Computed values

crystal  space group  system  method  remark  result  expt.
Bi$_{2}$Br$_{2}$CaCdS$_{4}$  C2/m  -  MACE-MPA-0 (machine-learned potential)  -  G$_{VRH}$ 16.15 GPa; aggregate Young's modulus Y (VRH) 41.52 GPa; highest phonon frequency at q = 0 for the cell used in the calculation 310.8 cm-1; mixing enthalpy with respect to C2/m CaBiS$_{2}$Br and C2/m CdBiS$_{2}$Br -12.47 meV per atom; ν$_{VRH}$ 0.285; polycrystalline longitudinal sound velocity 3.203 km/s  -
MoSi$_{4}$V  C2/m  -  HSE  -  ΔH$_{f}$ -0.50 eV atom⁻¹  -
orthorhombic Cs2Rb2AuI2Br  Cmmm, No. 65  -  GGA-PBEsol  -  S-wave velocity of the polycrystalline material 1.102 km/s; elastic Debye temperature θ$_{D}$ 100.7 K  -
O$_{6}$Pd$_{2}$PtRe  Cmmm  -  PBEsol+DMFT  -  largest long-lived d-shell local moment in the paramagnetic state 0.840 μB; largest unscreened (instantaneous) d-shell local moment 1.320 μB; effective mass enhancement 2.456  -
tetragonal iron disilicide  -  -2.4% biaxial strain in the (001) plane  SG4  -  cell volume per atom 11.7 Å^3/atom  unstrained FeSi2 (P4/mmm): volume = 12.47 Å³/atom (diffraction)
Al$_{2}$GaN$_{6}$Sc$_{3}$  P3m1  -  vdW-DF2  doubtful: it includes the strain energy of another functional's geometry  ΔH$_{f}$ -1.61 eV atom⁻¹  -
C$_{3}$CdN$_{6}$Zn$_{2}$  C2/m  -  PET-OMat-S (machine-learned potential)  -  ΔH$_{f}$ -0.05 eV atom⁻¹  -
Cd$_{3}$Hg$_{2}$S$_{3}$Se$_{2}$  R3m  -  GGA-PBEsol  -  G$_{VRH}$ 15.74 GPa; aggregate Young's modulus Y (VRH) 43.22 GPa; C11 83.08 GPa; C12 46.08 GPa; C13 41.23 GPa; C33 88.58 GPa  -
BiO$_{3}$Sc  Cc  -  GGA-PBEsol  -  cell volume per atom 13.5 Å^3/atom  BiO3Sc (C2): volume = 13.73 Å³/atom (diffraction)
HfN$_{6}$VW$_{4}$  P3m1  -  PET-OMat-S (machine-learned potential)  not the ground state  cell volume per atom 10.3 Å^3/atom  -
As$_{2}$BaHf  P6$_{3}$/mmc  -  GGA-PBEsol  -  ΔH$_{f}$ -1.09 eV atom⁻¹  -
AgAlGeS$_{2}$Se$_{2}$  C2  -  r²SCAN  -  m$_{e}$* 0.26 m₀  -